Calculated properties

We ran r²SCAN on In<sub>2</sub>Li<sub>2</sub>STe<sub>3</sub> (C2, No. 5) and found that its lattice constant a is 13.63 Å, its unit-cell parameter b is 6.373 Å and its cell length c is 6.237 Å.
We ran HSE06 on Be<sub>2</sub>P<sub>3</sub>SbSn<sub>2</sub> (P1, No. 1) and found that its lattice constant a is 5.555 Å, its unit-cell parameter b is 5.567 Å, its cell length c is 6.796 Å, its mass density is 4.537 g cm⁻³, its mean distance to the closest neighbouring atom is 2.305 Å and its average distance from Sb to its 2 nearest neighbors is 2.426 Å.
When CuF<sub>5</sub>Rb<sub>2</sub> (P4/mmm, No. 123) is calculated with r²SCAN, the lattice constant a is 6.173 Å and the cell length c is 3.838 Å.
When Ag substituting for Ti (AgTi) in L12 Ir<sub>3</sub>Ti (Pm-3m, No. 221) (1 in every 8 substituted) is calculated with r²SCAN, the lattice constant a is 3.858 Å, the average distance from the dopant site to its 12 nearest neighbors is 2.758 Å and the volume change per atom is 0.515 %.
When P substituting for Te (PTe) (site 2 of 2) in ordered BaSe<sub>0.25</sub>Te<sub>0.75</sub> (Pmmm, No. 47) (1 in every 12 substituted) is calculated with r²SCAN (remark: doubtful: the run may have ended in a false, metastable or unconverged electronic or spin state), the lattice constant a is 4.890 Å, the unit-cell parameter b is 6.942 Å, the cell length c is 9.829 Å, the average distance from the dopant site to its 6 nearest neighbors is 3.367 Å and the volume change per atom is -1.231 %.
We ran PBEsol on Al<sub>2</sub>B<sub>2</sub>CoMn<sub>2</sub> (Cmmm, No. 65) and found that its lattice constant a is 2.850 Å, its unit-cell parameter b is 16.66 Å and its cell length c is 2.815 Å.
We ran PBEsol on CoGaMo (I4mm, No. 107) and found that its lattice constant a is 2.760 Å and its cell length c is 10.12 Å.
We ran r²SCAN on AgCaSb (Pnma, No. 62) and found that its lattice constant a is 7.709 Å, its unit-cell parameter b is 4.589 Å, its cell length c is 8.469 Å, its mass density is 5.979 g cm⁻³, its mean distance to the closest neighbouring atom is 2.971 Å and its average distance from Sb to its 9 nearest neighbors is 3.083 Å. As measured, it has a = 7.71, b = 4.598, c = 8.38 Å (powder XRD, on the paper's own axes).
When Pt substituting for Ag (PtAg) in Ag<sub>2</sub>Au (I4/mmm, No. 139) (1 in every 18 substituted) is calculated with r²SCAN, the lattice constant a is 2.891 Å, the cell length c is 12.35 Å, the average distance from the dopant site to its 12 nearest neighbors is 2.885 Å and the volume change per atom is -0.724 %.
When Y3Zn2Al3 (Cmcm) is calculated with r²SCAN, the lattice constant a is 4.422 Å, the unit-cell parameter b is 10.59 Å and the cell length c is 14.72 Å.
When Fe substituting for Mo (FeMo) in a sheet of F<sub>6</sub>MoZn (1 in every 4 substituted) is calculated with r²SCAN, the lattice constant a is 6.220 Å, the unit-cell parameter b is 7.937 Å, the out-of-plane distance between the outermost atoms is 2.528 Å, the average distance from the dopant site to its 6 nearest neighbors is 1.947 Å and the per-atom area change ΔA/A<sub>0</sub> is -1.631 %.
We ran r²SCAN on I substituting for Te (site 2 of 3) in Cd3SeTe2 (P-4m2) (1 in 8) and found that its lattice constant a is 4.582 Å, its cell length c is 19.35 Å, its average distance from the dopant site to its 4 nearest neighbors is 3.082 Å and its volume change per atom is 2.557 %.
We ran r²SCAN on S substituting for N (SN) (next to 3 Hf and 3 Zr) in Hf<sub>3</sub>N<sub>8</sub>TiZr<sub>4</sub> (R-3m, No. 166) (1 in every 16 substituted) and found that its lattice constant a is 6.453 Å, its cell length c is 15.92 Å, its average distance from the dopant site to its 6 nearest neighbors is 2.453 Å and its volume change per atom is 3.146 %.
When CuH6N2Br (C2/c) is calculated with r²SCAN+D3(BJ), the lattice constant a is 6.685 Å, the unit-cell parameter b is 12.65 Å, the cell length c is 5.652 Å and the conventional unit cell angle β is 114.1 deg. Experimentally, it has a = 6.602, b = 12.879, c = 5.861 Å (single crystal, 100 K, single-crystal diffraction, on the paper's own axes).
We ran r²SCAN on HfPV<sub>2</sub> (Cmcm, No. 63) and found that its lattice constant a is 3.352 Å, its unit-cell parameter b is 9.535 Å and its cell length c is 7.429 Å.
We ran HSE06 on PbSnSSe (P21/m) and found that its lattice constant a is 7.431 Å, its unit-cell parameter b is 4.249 Å, its cell length c is 7.512 Å, its mass density is 6.540 g cm⁻³, its mean distance to the closest neighbouring atom is 2.761 Å and its conventional unit cell angle β is 110.7 deg.
We ran r²SCAN on In substituting for W (InW) (6-fold site) in a sheet of STeW (1 in every 12 substituted) and found that its lattice constant a is 3.444 Å, its unit-cell parameter b is 5.889 Å, its out-of-plane distance between the outermost atoms is 3.664 Å, its average distance from the dopant site to its 6 nearest neighbors is 2.767 Å and its per-atom area change ΔA/A<sub>0</sub> is 3.816 %.
When CN<sub>4</sub>Si<sub>2</sub> (Pc, No. 7) is calculated with HSE06, the lattice constant a is 7.359 Å, the unit-cell parameter b is 5.481 Å and the cell length c is 4.854 Å.
When CaPtSn (P-62m) is calculated with r²SCAN, the lattice constant a is 7.402 Å, the cell length c is 4.186 Å, the mass density is 8.876 g cm⁻³, the mean distance to the closest neighbouring atom is 2.878 Å and the min. internuclear distance is 2.801 Å.
We ran r²SCAN on Pd substituting for Si (PdSi) (site 3 of 3) in 6H-silicon carbide (P6<sub>3</sub>mc, No. 186) (1 in every 24 substituted) and found that its lattice constant a is 3.090 Å, its cell length c is 15.19 Å, its average distance from the dopant site to its 4 nearest neighbors is 2.069 Å and its volume change per atom is 1.266 %.
When Si substituting for Ga (SiGa) (site 3 of 3) in FeGa<sub>5</sub>Ir<sub>6</sub> (C2/m, No. 12) (1 in every 10 substituted) is calculated with r²SCAN, the lattice constant a is 7.353 Å, the unit-cell parameter b is 12.85 Å, the cell length c is 4.286 Å, the average distance from the dopant site to its 8 nearest neighbors is 2.543 Å and the volume change per atom is -0.421 %.
We ran r²SCAN on Nb2GaC (R-3m) and found that its lattice constant a is 3.148 Å and its cell length c is 20.43 Å.
We ran r²SCAN on Te substituting for P (TeP) (site 1 of 2) in Al<sub>2</sub>As<sub>3</sub>Ga<sub>3</sub>P<sub>2</sub> (Cm, No. 8) (1 in every 6 substituted) and found that its lattice constant a is 13.23 Å, its unit-cell parameter b is 4.009 Å, its cell length c is 9.718 Å, its average distance from the dopant site to its 4 nearest neighbors is 2.687 Å and its volume change per atom is 2.580 %.
When P substituting for S (PS) (site 4 of 4) in MgPb<sub>6</sub>S<sub>7</sub> (P-1, No. 2) (1 in every 14 substituted) is calculated with r²SCAN, the lattice constant a is 5.922 Å, the unit-cell parameter b is 7.208 Å, the cell length c is 9.249 Å, the average distance from the dopant site to its 6 nearest neighbors is 2.824 Å and the volume change per atom is -0.713 %.